DFT results

Crystal	Symmetry	System	Functional	Result	experimental value
rhombohedral MgReF₆	#148	10 GPa	DFT-r2SCAN	unit-cell edge length a 4.689 Å; length of lattice vector c 13.59 Å; ρ_calc 6.245 g/cc; mean nearest-neighbor separation 1.927 Å; mean Re-site bond distance (CN = 6) 1.953 Å	-
Heusler TiCu₂Al	-	ε_biax = +2.4% in the (111) plane	DFT-r2SCAN	unit-cell edge length a 6.059 Å; ρ_calc 6.036 g/cc; mean nearest-neighbor separation 2.556 Å; minimum first-shell distance around Ti 2.579 Å; distance from Ti to its farthest first-shell neighbor 2.638 Å; strain perpendicular to the (111) plane -1.048 %	unstrained TiCu2Al (Fm-3m): a = 6.024 Å (diffraction)
orthorhombic Hf₂Nb₃MoN₆	#38	-	DFT-r2SCAN	unit-cell edge length a 5.576 Å; length of lattice vector b 3.003 Å; length of lattice vector c 15.55 Å; ρ_calc 10.40 g/cc; mean nearest-neighbor separation 2.193 Å; minimum first-shell distance around Hf 2.224 Å	-
hexagonal SrPt₂Zn₃	#191	-	DFT-r2SCAN	unit-cell edge length a 5.602 Å; length of lattice vector c 4.068 Å; ρ_calc 10.12 g/cc; mean nearest-neighbor separation 2.704 Å; minimum distance from Pt to any other atom 2.598 Å	-
tetragonal Mn₂FeGa₃	#123	-	DFT-r2SCAN	unit-cell edge length a 2.679 Å; length of lattice vector c 22.45 Å; ρ_calc 7.725 g/cc; mean nearest-neighbor separation 2.657 Å	-
triclinic ordered MgSn₀.₇₅Ge₀.₂₅As₂	#1	-	DFT-HSE06	unit-cell edge length a 6.920 Å; length of lattice vector b 7.278 Å; length of lattice vector c 8.530 Å; ρ_calc 4.350 g/cc; mean nearest-neighbor separation 2.549 Å; minimum first-shell distance around Ge 2.434 Å	-
stannite Cu2ZnSiTe4	I-42m	+0.8% biaxial strain in the (001) plane	DFT-HSE06	unit-cell edge length a 6.041 Å; length of lattice vector c 11.87 Å; ρ_calc 5.604 g/cc; mean nearest-neighbor separation 2.574 Å; minimum first-shell distance around Zn 2.699 Å; distance from Zn to its farthest first-shell neighbor 2.699 Å	unstrained Cu2ZnSiTe4 (stannite, I-42m): density 5.77 g/cm³ (300 K, X-ray); unstrained Cu2ZnSiTe4 (tetragonal, I-42m): a = 5.98, c = 11.78 Å
tetragonal TiAu₄	#87	-	DFT-r2SCAN	unit-cell edge length a 6.533 Å; length of lattice vector c 3.972 Å; ρ_calc 16.37 g/cc; mean nearest-neighbor separation 2.807 Å; minimum first-shell distance around Ti 2.844 Å; distance from Ti to its farthest first-shell neighbor 2.911 Å	a = 6.46, c = 3.976 Å (X-ray diffraction)
monoclinic TaMo₂Se₆	#8	ε_biax = -2.4% in the (001) plane	r²SCAN+D3(BJ)	unit-cell edge length a 17.07 Å; length of lattice vector b 3.284 Å; length of lattice vector c 6.729 Å; ρ_calc 7.774 g/cc; mean nearest-neighbor separation 2.523 Å; minimum first-shell distance around Se 2.501 Å	-
Sr3MnFeO7	I4mm	-	DFT-r2SCAN	unit-cell edge length a 3.827 Å; length of lattice vector c 19.96 Å; ρ_calc 5.516 g/cc; mean nearest-neighbor separation 2.068 Å	-
rhombohedral NiO	#166	[11̄00] axis strained uniaxially by +1.5%	DFT-PBEsol	unit-cell edge length a 2.953 Å; length of lattice vector c 7.040 Å; ρ_calc 7.070 g/cc; mean nearest-neighbor separation 2.059 Å; minimum first-shell distance around Ni 2.059 Å; distance from Ni to its farthest first-shell neighbor 2.070 Å	unstrained NiO (NaCl type, rhombohedrally distorted, R-3m): a = 4.18 Å; unstrained NiO (trigonal, R-3m): density 6.79 g/cm³ (296 K, X-ray density)
monoclinic Lu₂C₂N₄O	#15	-	DFT-HSE06	unit-cell edge length a 12.64 Å; length of lattice vector b 5.783 Å; length of lattice vector c 5.764 Å; ρ_calc 7.240 g/cc; mean nearest-neighbor separation 1.564 Å; lattice parameter β (conventional cell) 103.9 °	-
SiO2	P6222	-2.4% uniaxial strain along [0001]	DFT-HSE06	unit-cell edge length a 5.113 Å; length of lattice vector c 5.409 Å; ρ_calc 2.444 g/cc; mean nearest-neighbor separation 1.606 Å; minimum first-shell distance around Si 1.606 Å; distance from Si to its farthest first-shell neighbor 1.606 Å	unstrained SiO2 (high quartz (hexagonal, called α in source), P6222): density 2.533 g/cm³ (high-temperature form); unstrained SiO2 (β-quartz, P6422): a = 5, c = 5.46 Å
Ti2W3Ni	C2	at 8 GPa	DFT-r2SCAN	unit-cell edge length a 5.178 Å; length of lattice vector b 7.918 Å; length of lattice vector c 4.985 Å; ρ_calc 13.15 g/cc; mean nearest-neighbor separation 2.587 Å	-
CdHg2S3	Cc	-	DFT-r2SCAN	unit-cell edge length a 7.248 Å; length of lattice vector b 12.55 Å; length of lattice vector c 7.255 Å; ρ_calc 6.510 g/cc; mean nearest-neighbor separation 2.555 Å; lattice parameter β (conventional cell) 109.5 °	-
δ-WN	-	[0001] axis strained uniaxially by +3%	DFT-r2SCAN	unit-cell edge length a 2.828 Å; length of lattice vector c 2.975 Å; ρ_calc 15.95 g/cc; mean nearest-neighbor separation 2.208 Å; minimum first-shell distance around W 2.208 Å; distance from W to its farthest first-shell neighbor 2.208 Å	unstrained WN (hexagonal, P-6m2): density 15940 kg/m³; unstrained WN (simple hexagonal, P-6m2): a = 2.893, c = 2.826 Å (298 K)